Computed values

wolframite-type InVO4(010) in P2/c, t_film = 5.7 Å / GGA-PBE / ionization potential: 7.90 eV
BiSbSeTe2 in P21/m, two-dimensional structure, 2 layers thick / HSE / computed band gap: 0.73 eV
In3Ga2AlP6 in Pm / revTPSS (remark: doubtful: it includes the strain energy of another functional's geometry) / energy of formation: -0.28 eV per atom
C, N_C in a sheet, in-plane strain εxx = εyy = +1.5%, 5.56% N / GGA-PBEsol (remark: doubtful: the moment doesn't fit the electron count, so bands are partly filled on this k-mesh) / net spin moment of the cell: 0.556 μB / largest spin moment on one atom: 0.077 μB
MoPt2-type WPt2, Pt_W×, 27-atom cell, Pt-rich growth conditions / GGA-PBE (remark: doubtful: it includes the strain energy of another functional's geometry) / defect formation energy: -0.03 eV
rock-salt TiN in Fm-3m, (110) surface, 7.5 Å film / GGA-PBE / surface energy: 2.69 J/m²
GaSe in P-6m2, two-dimensional structure, thickness 1 layer / PBE+D3 / ionization potential: 5.89 eV [experimental value: GaSe (P-6m2): ionisation energy = 5.4 eV (ultraviolet photoemission in ultrahigh vacuum)]
NiZnInSb in P3m1, (11-20) surface, 4.2 Å film / DFT-LDA (remark: doubtful: it includes the strain energy of another functional's geometry) / surface energy: 1.00 J/m²
PbSnTe2 in R-3m, Tl_Sn, doped with 25% thallium / GGA-PBEsol / lattice constant a: 4.496 Å / lattice constant c: 22.06 Å / mean distance from the doped site to its 6 nearest neighbours: 3.198 Å / change in volume per atom: -0.339 %
SrCaPbSnO6 in Cm / SevenNet-0+D3(BJ) (machine-learned potential) / volume: 13.9 Å³ per atom
PbO, sheet / GGA-PBE / ionization potential: 4.51 eV
Ba2CuO3(010) in Immm, t_film = 4.1 Å / SevenNet-l3i5 (machine-learned potential) / surface energy: 0.50 J/m²
InGaSeTe in R3m / revPBE+D3(BJ) (remark: doubtful: it includes the strain energy of another functional's geometry) / energy of formation: -0.35 eV per atom
L10 NiPt(110) in P4/mmm, t_film = 11.5 Å / DFT-LDA / net moment: 0.56 μB per atom
beta-Sn(100), t_film = 17.3 Å / PBE+SOC (remark: doubtful: it includes the strain energy of another functional's geometry) / surface energy: 0.37 J/m² [experimental value: Sn (I41/amd): mean surface energy = 0.68 J/m² (at the melting point)]
Cu3BrI2(100) in Imm2, t_film = 6.3 Å / PET-OMAD-S (machine-learned potential) / surface energy: 0.08 J/m²